Calculated properties

C5 Ge2 Si4 Sn3 (space group #8), biaxially strained by -2.4% in the (001) plane by PW91 -> density of states N(E) averaged over approximately EF ± 0.4 eV 0.162 states/eV per atom
NiWO4 (space group Cmmm), spins ferromagnetic by LDA -> density of states N(E) averaged over approximately EF ± 0.4 eV 0.407 states/eV per atom, spin polarisation near the Fermi level 0.52 %, largest single-site spin moment (m_max) 1.004 Bohr magnetons [expt.: NiWO4 (P2/c): ordered moment = 2.25 μB (single crystal, for Ni, single-crystal neutron diffraction)]
HfNbO4 (space group Pc) by GGA-PBE -> density of states N(E) averaged over approximately EF ± 0.4 eV 0.405 states/eV per atom
S2 Se2 Ti1 V1 (space group #156) by LDA -> density of states N(E) averaged over approximately EF ± 0.4 eV 0.581 states/eV per atom, spin polarisation near the Fermi level -5.87 %, largest single-site spin moment (m_max) 0.624 Bohr magnetons
ordered Sn₀.₂₅Si₁.₇₅GeC (space group #156) by r²SCAN -> density of states N(E) averaged over approximately EF ± 0.4 eV 0.256 states/eV per atom
Au4 Be1 S6 (space group #166) by GGA-PBE -> density of states N(E) averaged over approximately EF ± 0.4 eV 0.322 states/eV per atom
VNb2TaS8 (space group Cmmm) by GGA-PBE -> density of states N(E) averaged over approximately EF ± 0.4 eV 0.567 states/eV per atom, spin polarisation near the Fermi level 15.36 %
Ag2 Au1 Cu2 In7 (space group #3), ε_biax = -3% in the (001) plane, all other strains zero by LDA -> density of states N(E) averaged over approximately EF ± 0.4 eV 0.355 states/eV per atom
Cr1 N2 Ti1 (space group #164), biaxially strained by +0.5% in the (0001) plane by GGA-PBEsol -> density of states N(E) averaged over approximately EF ± 0.4 eV 0.603 states/eV per atom, spin polarisation near the Fermi level 32.20 %, largest single-site spin moment (m_max) 2.314 Bohr magnetons, total energy per atom referenced to zero strain 0.747 meV/atom, mean in-plane stress σ∥ (positive = tensile) 2.720 GPa
W6AlSiC4 (space group P-6m2), +2% uniaxial strain along [1-100], other dimensions held by GGA-PBE -> density of states N(E) averaged over approximately EF ± 0.4 eV 0.600 states/eV per atom
NbC (niobium carbide) (space group #186), at p = 10 GPa by GGA-PBE -> density of states N(E) averaged over approximately EF ± 0.4 eV 0.501 states/eV per atom, enthalpy relative to the zinc-blende phase -121.7 meV/atom
polarite (BiPd), ε_biax = +1.6% in the (100) plane, all other strains zero by GGA-PBEsol -> density of states N(E) averaged over approximately EF ± 0.4 eV 0.463 states/eV per atom, total energy per atom referenced to zero strain 6.809 meV/atom, mean in-plane stress σ∥ (positive = tensile) 3.213 GPa
ordered Hf₁.₅Zr₀.₅N (space group #38) by GGA-PBE -> density of states N(E) averaged over approximately EF ± 0.4 eV 0.440 states/eV per atom
NaYIr5Cu5 (space group Cmm2), on the lattice of NaYIr5Au5 by GGA-PBEsol -> density of states N(E) averaged over approximately EF ± 0.4 eV 0.778 states/eV per atom
Al8 Co3 Pt5 (space group #47) by GGA-PBE -> density of states N(E) averaged over approximately EF ± 0.4 eV 0.434 states/eV per atom, spin polarisation near the Fermi level -4.49 %, largest single-site spin moment (m_max) 0.860 Bohr magnetons
FePt2Ni9 (space group P4/mmm), +2% uniaxial strain along [001], other dimensions held by GGA-PBEsol -> density of states N(E) averaged over approximately EF ± 0.4 eV 1.319 states/eV per atom, spin polarisation near the Fermi level -56.73 %, largest single-site spin moment (m_max) 2.880 Bohr magnetons